Task: estimate the r2SCAN+rVV10 result for GeSiN2S in R-3m.
Answer: atomic volume 12.7 Å³/atom

Q: What does HSE06 give for Fe2O(PO4) in C2/c?
A: The atomic volume is 11.2 Å³/atom.
Experiment gives it a volume of 11.10 Å³/atom (diffraction).

Task: estimate the r2SCAN result for Cs3Au3Bi2 in R-3m.
Answer: atomic volume 38.7 Å³/atom

Q: What does r2SCAN give for lithium iron nitride (Li3FeN2) in Ibam?
A: The atomic volume is 8.6 Å³/atom.

Task: estimate the r2SCAN+U result for gold hafnium titanium oxide (AuHfTiO5) in P2/m.
Answer: atomic volume 12.7 Å³/atom

Task: estimate the r2SCAN result for Ba2SnO3 in Pnma.
Answer: atomic volume 21.1 Å³/atom

Q: What does r2SCAN+U give for strontium lanthanum cobalt oxide (Sr2LaCoO5) in Pmma?
A: The atomic volume is 14.1 Å³/atom.

Q: What does r2SCAN give for zirconium titanium nitride (Zr5TiN2) in Pmma?
A: The atomic volume is 17.4 Å³/atom.

Task: estimate the r2SCAN+rVV10 result for HgSnS in P21/m.
Answer: atomic volume 27.5 Å³/atom

Q: What does r2SCAN+U+rVV10 give for zirconium vanadium oxide (ZrV2O6) in Pbca?
A: The atomic volume is 13.0 Å³/atom.

Task: estimate the HSE06+D3 result for MgGe(OH)6 in R-3.
Answer: atomic volume 7.3 Å³/atom

Q: What does r2SCAN give for TiTa2Co9 in P4/mmm?
A: The atomic volume is 11.8 Å³/atom.

Task: estimate the r2SCAN+U+rVV10 result for niobium vanadium oxide (Nb2VO7) in P21.
Answer: atomic volume 11.6 Å³/atom

Q: What does r2SCAN give for ScAl3O6 in C2/c?
A: The atomic volume is 10.2 Å³/atom.

Q: What does r2SCAN give for magnesium orthogermanate (Mg2GeO4) in Imma?
A: The atomic volume is 10.2 Å³/atom.
Experimentally, Mg2GeO4 (Fd-3m) has a volume of 10.01 Å³/atom (diffraction).

Task: estimate the r2SCAN result for Fe3AlO6 in R3.
Answer: atomic volume 9.6 Å³/atom

Q: What does PBEsol give for barium scandium oxide (BaSc2O4) in Fd-3m?
A: The atomic volume is 14.8 Å³/atom.
In experiments on BaSc2O4 (C2/c), the volume is 14.05 Å³/atom (diffraction).

Task: estimate the r2SCAN result for hcp Ba in P63/mmc.
Answer: atomic volume 66.1 Å³/atom
Measurements on Ba (Im-3m) find a volume of 63.44 Å³/atom (300 K, diffraction).

Q: What does rev-vdW-DF2 give for Ga2GeSi2Te3 in R3m?
A: The atomic volume is 28.0 Å³/atom.

Q: What does r2SCAN give for intermetallic LaCo4Al in Cmmm?
A: The atomic volume is 15.5 Å³/atom.

Task: estimate the r2SCAN+rVV10 result for chalcopyrite AgInS2 in I-42d.
Answer: atomic volume 24.2 Å³/atom
In experiments on it, the volume is 24.16 Å³/atom (diffraction).

Task: estimate the r2SCAN result for In2HfO5 in P-1.
Answer: atomic volume 12.6 Å³/atom

Q: What does r2SCAN+U give for MgSc2SiO6 in Pbcm (spin polarisation off)?
A: The atomic volume is 10.9 Å³/atom.

Q: What does r2SCAN give for BeP2 in I41/amd?
A: The atomic volume is 15.7 Å³/atom.